Formula, Space group, Case, Theory, Volume [Å³ per atom], lab value
Au5Cr, Cmmm, "biaxial ε∥ = -1.5%, (001) plane", DFT-PBEsol, 16, -
AlZn3Mg2, R-3m, -, N12, 17, -
Ge5Si3, R3m, +1.2% axial strain in the [11-20] direction, DFT (r2SCAN), 22, -
PtSnHfSe6, R3, -, rVV10, 25, -
MgTi2O5, Pmmn, -, WC, 12, MgTi2O5 (Cmcm): volume 11.37 Å³/atom (diffraction)
La2RuSe, P4/mmm, -, hybrid DFT (HSE06), 27, -
In6PSb5, C222, under 0.5 GPa, hybrid DFT (HSE06), 33, -
Ir2TaTi, Pm, -, DFT (r2SCAN), 16, -
SrCd2Br5Cl, Cm, -, PET-OMAD-S (machine-learned potential), 32, -
TbGeBi, Cmcm, -, DFT (r2SCAN), 26, -
Ga3InAs3Sb, P3m1, -, DFT (LDA), 25, -
AlKS2, Ama2, -, SG4, 30, -